First-principles data

Calculations on cotunnite-type barium hydride with MACE-MPA-0 (machine-learned potential) yield a shear modulus (Hill average) of 16.86 GPa, a Young's modulus (Hill average) of 43.72 GPa, a Poisson's ratio (Hill average) of 0.296, a longitudinal speed of sound in a polycrystal of 3.721 km/s, a transverse speed of sound in a polycrystal of 2.002 km/s and an elastic Debye temperature of 252.4 K. With PBE, we obtain for tetragonal Sr<sub>2</sub>RuNbO<sub>6</sub> [P4/mmm] (+1% uniaxial strain parallel to [110]) a lattice constant a of 4.043 Å, a lattice constant c of 7.965 Å, a density of 5.934 g/cm³, a mean distance to the nearest neighbour of 2.140 Å, a shortest distance from Sr to its first shell of neighbours of 2.714 Å and a longest distance from Sr to its first shell of neighbours of 2.967 Å. Calculations on tetragonal SrAl<sub>2</sub>TiO<sub>6</sub> [P4/mmm] with rigid-ion Morse (force field) yield an elastic constant C11 of 207.2 GPa, an elastic constant C12 of 224.2 GPa, an elastic constant C13 of 131.5 GPa, an elastic constant C33 of 314.4 GPa and an elastic constant C44 of 36.85 GPa. Calculations on rhombohedral ZrTa<sub>6</sub>C<sub>7</sub> [R-3m] (biaxially strained by -0.75% in the (0001) plane) with PBEsol yield a volume of 11.1 Å³/atom. With PBEsol0, we obtain for monoclinic GeSn<sub>2</sub>N<sub>4</sub> [Pm] a calculated band gap of 2.22 eV. With WC, we obtain for 2H-CuGaO2 [P63/mmc] a volume of 11.0 Å³/atom. Experiment gives CuGaO2 (R-3m) a volume of 11.32 Å³/atom (diffraction). With PBEsol, we obtain for marcasite-type osmium diphosphide a volume of 14.5 Å³/atom. In the lab, OsP2 (Pnnm) shows a volume of 14.45 Å³/atom (120 K, diffraction). Calculations on monoclinic Cd<sub>5</sub>ZnS<sub>5</sub>Se [P2] (+1.5% uniaxial strain parallel to [001]) with SevenNet-l3i5 (machine-learned potential) yield a volume of 25.7 Å³/atom. With PBE+U, we obtain for Hg3V5O14 [P31m] a largest spin moment on one atom of 0.070 μB. With LAK, we obtain for tetragonal MgZnSe<sub>2</sub> [P-4m2] a volume of 25.2 Å³/atom. With PET-OMat-S (machine-learned potential), we obtain for rhombohedral Pb<sub>5</sub>S<sub>2</sub>Se<sub>3</sub> [R-3m] (remark: without LO-TO splitting) a highest zone-center phonon frequency of 211 cm-1. With r2SCAN, we obtain for hexagonal Zr<sub>2</sub>Fe<sub>3</sub>Ge [P6<sub>3</sub>/mmc] (spins antiparallel between neighbouring (0001) planes) a calculated band gap of 0.00 eV. Calculations on orthorhombic Ge<sub>2</sub>CO<sub>6</sub> [C222] with MACE-MPA-0 (machine-learned potential) yield a formation energy of -1.39 eV/atom. Calculations on orthorhombic SnGeS<sub>2</sub> [Pmc2<sub>1</sub>] with PBE yield a mean electron effective mass of 0.33 m_e. With MACE-MPA-0 (machine-learned potential), we obtain for IrNi3SiGe3 [Pm] a lowest optical phonon at the zone centre (negative if imaginary) of 92.30 cm⁻¹. Calculations on trigonal SrGaGeH [P3m1] with PET-OMat-S (machine-learned potential) yield a lowest optical phonon at the zone centre (negative if imaginary) of 114.6 cm⁻¹.